{"formula": "orthorhombic CaYAl8", "sg": "Cmmm, no. 65", "case": "uniaxial strain ∥ [010]: +2.4%", "xc": "DFT-LDA", "volume per atom [Å3/atom]": 19.7}
{"formula": "VTiSiN", "sg": "R3m", "case": "at 1.5 GPa", "xc": "DFT (PBE)", "volume per atom [Å3/atom]": 12.1}
{"formula": "orthorhombic Ti2CdSi", "sg": "Imma, no. 74", "xc": "DFT (r2SCAN)", "volume per atom [Å3/atom]": 16.3}
{"formula": "monoclinic Te2PbO6", "sg": "P21/c, no. 14", "xc": "MACE-MPA-0 (machine-learned potential)", "remark": "doubtful: it relaxed to a cell whose proportions differ from the given one's by over 8%", "volume per atom [Å3/atom]": 17.8}
{"formula": "tetragonal FePd3", "sg": "P4/mmm, no. 123", "xc": "DFT (PBEsol)", "remark": "not the ground state", "volume per atom [Å3/atom]": 13.9}
{"formula": "CSi3", "sg": "P-4m2", "case": "at 6 GPa", "xc": "Tersoff (force field)", "volume per atom [Å3/atom]": 13.8}
{"formula": "B2 TiCu", "sg": "Pm-3m", "xc": "vdW-DF-cx", "volume per atom [Å3/atom]": 14.2, "measured": "TiCu (P4/mmm): volume 14.08 Å³/atom (diffraction)"}
{"formula": "Pr2TiAlO6", "sg": "R-3", "xc": "SevenNet-0 (machine-learned potential)", "volume per atom [Å3/atom]": 11.7}
{"formula": "monoclinic Ge2SiC", "sg": "Cm, no. 8", "xc": "DFT-LDA", "volume per atom [Å3/atom]": 16.7}
{"formula": "tetragonal Hf3SnO8", "sg": "I-42m, no. 121", "xc": "DFT (PBEsol)", "volume per atom [Å3/atom]": 11.0}
{"formula": "cubic LaAlO3", "sg": "Pm-3m, no. 221", "xc": "AM05", "volume per atom [Å3/atom]": 10.8, "measured": "volume 11.11 Å³/atom (diffraction)"}
{"formula": "monoclinic InAl2N3", "sg": "Cc, no. 9", "case": "-0.75% biaxial strain parallel to (001)", "xc": "SevenNet-l3i5 (machine-learned potential)", "volume per atom [Å3/atom]": 12.1}
{"formula": "ScBiO3", "sg": "Cc", "case": "-3.6% biaxial strain in the (100) plane", "xc": "DFT (PBEsol)", "volume per atom [Å3/atom]": 12.9, "measured": "unstrained ScBiO3 (C2): volume 13.73 Å³/atom (diffraction)"}
{"formula": "Mn2PBr", "sg": "R3m", "case": "at 2 GPa", "xc": "MACE-MPA-0 (machine-learned potential)", "remark": "not the ground state", "volume per atom [Å3/atom]": 19.1}
{"formula": "monoclinic SiO2", "sg": "C2/c, no. 15", "case": "uniaxial strain ∥ [100]: -2.25%", "xc": "PET-OMAD-S+D3(BJ) (machine-learned potential)", "volume per atom [Å3/atom]": 13.8, "measured": "unstrained SiO2 (P3221): volume 12.56 Å³/atom (298 K, diffraction)"}
{"formula": "rhombohedral ordered Sn0.2Si0.8", "sg": "R3m, no. 160", "case": "+1.2% biaxial strain parallel to (0001)", "xc": "DFT (PBEsol)", "volume per atom [Å3/atom]": 23.0}